Calculated properties

- FeNi2Te4 [C2/m]: r²SCAN E_f -0.06 eV/atom
- Al₃PAs₂ [#156]: r²SCAN E_f -0.66 eV/atom
- Au₃TaSe₄ [#215]: SCAN E_f -0.36 eV/atom
- Hf₄ZnSnN₂ [#187]: r²SCAN E_f -1.07 eV/atom
- HfSi [#225]: HSE06 (remark: doubtful: it includes the strain energy of another functional's geometry) E_f -0.62 eV/atom [experiment: HfSi (Pnma): formation enthalpy = -34 kcal/mol, or -0.737 eV/atom (298 K, listed as formation energy)]
- ordered In₀.₇₅Ga₀.₂₅Se [#160]: MACE-MPA-0+D3(BJ) (machine-learned potential) E_f -0.51 eV/atom
- AuAsO4 [C2/c]: rVV10 (remark: doubtful: it relaxed to a cell whose proportions differ from the given one's by over 8%) E_f -0.78 eV/atom
- NaAgMgSnS₄ [#82]: vdW-DF3-opt2 E_f -0.84 eV/atom
- ordered ScOCl₀.₅I₀.₅ [#99]: r²SCAN E_f -3.01 eV/atom
- Fe₂C [#140]: WC (remark: doubtful: it includes the strain energy of another functional's geometry) E_f 0.28 eV/atom [experiment: Fe2C (phase not stated): formation enthalpy = 0.0712 eV/atom (298 K)]
- NiRhAl₂ [#156]: SevenNet-l3i5 (machine-learned potential) E_f -0.21 eV/atom
- HfTiN₂O [#107]: PBEsol E_f -2.09 eV/atom
- Sc5YO9 [P3m1]: PBEsol E_f -3.52 eV/atom
- CdGa₂SiO₆ [#164]: SevenNet-l3i5+D3(BJ) (machine-learned potential) E_f -1.67 eV/atom
- Sb2S2Te [R-3m]: PBEsol+D3 E_f -0.29 eV/atom
- K₂SnCl₆ [#164]: r²SCAN E_f -1.69 eV/atom [experiment: K2SnCl6 (Fm-3m): formation enthalpy = -1482 kJ/mol, or -1.707 eV/atom (powder, 298 K, experimental value quoted from the HSC Chemistry 8 database)]
- LaZnGa [#44]: PBEsol E_f -0.55 eV/atom
- BeHg₃Te₄ [#215]: r2SCAN+SOC E_f -0.26 eV/atom
- InGa₂As₃ [#20]: PBEsol E_f -0.27 eV/atom
- CdGePAs [#160]: PET-OMAD-S (machine-learned potential) E_f 0.00 eV/atom
- Al3P2Bi [P-4m2]: vdW-DF-cx E_f -0.30 eV/atom
- Ba₂ZnIn [#123]: WC E_f -0.28 eV/atom
- ordered CsPbCl₂.₅Br₀.₅ [#38]: PBEsol E_f -1.54 eV/atom
- Ge2SSe3 [C2]: r²SCAN E_f -0.34 eV/atom